We ran GGA-PBEsol on Fe2 O3 [R-3c] and found that its density of electronic states g(E) within roughly 0.2 eV on either side of the Fermi level is 0.793 states/eV per atom, its near-E<sub>F</sub> spin polarization is -98.24 % and its largest on-site spin moment is 0.864 Bohr magnetons. In the lab, Fe2 O3 (α, R-3c) shows an ordered moment of 4.9 μB (for Fe).
When c-ZrO<sub>2</sub> is calculated with SevenNet-l3i5 (machine-learned potential), the mean atomic volume is 11.4 Å3/atom. When ZrO2 (Fm-3m) is measured, the volume is 10.99 Å³/atom (diffraction).
When ZrNiSn half-Heusler is calculated with GGA-PBE, the computed band gap E<sub>g</sub> is 0.54 eV. Experimentally, it has a band gap of 0.66 eV (half-Heusler, single crystal, ARPES).
When Al1 Ga1 In2 O6 [R3] ((0001) biaxial strain, ε = -1.5%) is calculated with GGA-PBEsol, the cell parameter a is 5.131 Å, the c is 13.76 Å, the theoretical density is 6.705 g/cc, the mean nearest-neighbour (NN) spacing is 1.943 Å, the distance from aluminum to the closest atom in its first coordination shell is 1.879 Å and the longest center-to-vertex distance in the Al coordination polyhedron is 1.980 Å.
When Fe5 Pt3 [P4mm] (pressure: 12 GPa) is calculated with GGA-PBEsol, the mean atomic volume is 12.1 Å3/atom.
When Si6 Ta2 Ti1 [C222] is calculated with PW91, the density of electronic states g(E) within roughly 0.2 eV on either side of the Fermi level is 0.246 states/eV per atom.
When Co3 Pd1 Ru1 Si10 [Imm2] is calculated with MACE-MPA-0 (machine-learned potential), the modulus of rigidity (Hill average) is 27.86 GPa, the VRH-averaged elastic modulus E is 79.17 GPa, the Hill-averaged Poisson ratio is 0.421, the longitudinal wave speed c<sub>L</sub> in a polycrystal is 6.221 km/s, the transverse acoustic velocity v<sub>T</sub> in polycrystalline form is 2.300 km/s and the Debye temperature Θ<sub>D</sub> from the average sound velocity is 322.7 K.
We ran r2SCAN+rVV10 on Al1 Ga5 N6 [R3] ((0001) biaxial strain, ε = -2.4%) and found that its effective mass of electrons is 0.22 m_0.
When Al1 In2 N1 P2 [P3m1] (pressure: 4.5 GPa) is calculated with GGA-PBE, the density of electronic states g(E) within roughly 0.2 eV on either side of the Fermi level is 0.087 states/eV per atom.
When Cd2 Mg1 O4 Zn1 [Pm] is calculated with GGA-PBEsol, the computed band gap E<sub>g</sub> is 0.49 eV.
We ran r²SCAN on Cs2 F6 Pb1 [Fm-3m] and found that its cell parameter a is 9.218 Å, its theoretical density is 4.977 g/cc, its mean nearest-neighbour (NN) spacing is 2.345 Å, its distance from lead to the closest atom in its first coordination shell is 2.081 Å and its longest center-to-vertex distance in the Pb coordination polyhedron is 2.081 Å.
When Ca1 Cd2 O4 Zn1 [Amm2] is calculated with MACE-MPA-0 (machine-learned potential), the heat of formation is -1.67 eV atom⁻¹.
We ran SevenNet-l3i5+D3(BJ) (machine-learned potential) on Rh2O3(II)-type In<sub>2</sub>O<sub>3</sub> and found that its heat of formation is -1.63 eV atom⁻¹. In experiments on In2O3 (Ia-3), the formation enthalpy is -221.3 kcal/mol, or -1.919 eV/atom (298 K).
We ran DFT-LDA on Ag1 Au2 [Immm] ((001) biaxial strain, ε = -4.5%) (remark: without LO-TO splitting) and found that its highest-frequency Γ mode without LO–TO splitting is 176 1/cm.
When an isolated sheet of S4 V1 W1 is calculated with r²SCAN, the density of electronic states g(E) within roughly 0.2 eV on either side of the Fermi level is 0.432 states/eV per atom.
When N2 Sc1 Ti1 [P4/mmm] is calculated with GGA-PBEsol, the mean atomic volume is 10.1 Å3/atom.
We ran GW (G0W0 from LDA) on rhombohedral BaTiO<sub>3</sub> ((0001) biaxial strain, ε = +2%) and found that its computed band gap E<sub>g</sub> is 4.19 eV. Experiment gives BaTiO3 (P4mm) a band gap of 3.3 eV (n-type).
We ran GGA-PBEsol on wurtzite GaN [P63mc] and found that its Debye temperature Θ<sub>D</sub> from the average sound velocity is 618.9 K. Measurements on it find a Debye temperature of 600 K (wurtzite).
When Mo3 Nb1 S8 [Imm2] (under uniaxial strain of -1.6% in the [100] direction) is calculated with GFN1-xTB (tight binding), the density of electronic states g(E) within roughly 0.4 eV on either side of the Fermi level is 0.307 states/eV per atom, the total energy per atom referenced to zero strain is 1.696 meV atom⁻¹ and the applied uniaxial stress (σ > 0 for tension) is -2.216 GPa.
When CoAgNi [P3m1] (-2.25% uniaxial strain along [0001]) is calculated with GGA-PBEsol (remark: doubtful), the mean atomic volume is 12.5 Å3/atom.
We ran HSE06@PBE on Cd1 O4 Zn3 [Amm2] and found that its computed band gap E<sub>g</sub> is 1.89 eV. In experiments on Cd1 O4 Zn3 (alloy, P63mc), the band gap is 2.46 eV (film, near-band-edge luminescence).
We ran GGA-PBEsol on Cd4Se3Te [Pmm2] (on the lattice of Hg4Se3Te) and found that its Debye temperature Θ<sub>D</sub> from the average sound velocity is 178.8 K.
When Ba2 Nb1 Se6 Sn1 [P4/mmm] is calculated with GGA-PBEsol, the mean atomic volume is 28.1 Å3/atom.
When Pt2NiCu3 [P-3m1] (-1% biaxial strain in the (0001) plane) is calculated with GGA-PBEsol, the magnetization M is 0.14 Bohr magnetons per atom.
When L10 NiFe [P4/mmm] (pressure: 6 GPa) is calculated with EAM (force field), the lowest zone-centre optic mode frequency (negative when imaginary) is 216.7 1/cm.
When CdI2 [R-3m] is calculated with rev-vdW-DF2, the elastic stiffness coefficient c<sub>33</sub> is 20.41 GPa, the elastic stiffness coefficient c<sub>44</sub> is 5.39 GPa and the Hill-averaged Poisson ratio is 0.280. In experiments on CdI2 (CdI2 type, P-3m1), the Poisson's ratio is 0.305 (298 K, Hill average of single-crystal elastic constants, Brillouin scattering).
When L12 PdCo<sub>3</sub> (lattice parameters set to PdCu<sub>3</sub> values) is calculated with GGA-PBEsol, the lowest zone-centre optic mode frequency (negative when imaginary) is 69.96 1/cm.
When Ge1 Hf2 O8 Zr1 [P2] is calculated with GGA-PBE, the theoretical density is 6.663 g/cc, the mean nearest-neighbour (NN) spacing is 1.994 Å, the cell parameter a is 5.562 Å, the lattice constant b is 5.572 Å, the c is 5.907 Å and the conventional unit cell angle β is 118.0 deg.
We ran GGA-PBEsol on half-Heusler MgCuBi ((110) biaxial strain, ε = +0.75%) and found that its mean atomic volume is 21.4 Å3/atom.
When cubic CaZrO<sub>3</sub> [Pm-3m] (pressure: 3 GPa) is calculated with rSCAN, the mean atomic volume is 13.6 Å3/atom. As measured, CaZrO3 (Pm-3m) at ambient pressure has a volume of 12.99 Å³/atom (diffraction).
We ran PET-OMAD-S (machine-learned potential) on Mo1 N2 W1 [P3m1] ((10-10) biaxial strain, ε = -3%) and found that its mean atomic volume is 11.4 Å3/atom.
When Pt1 S2 Se2 Zr1 [P2/m] is calculated with PBE+D3(BJ) (remark: doubtful), the effective mass of electrons is 0.43 m_0.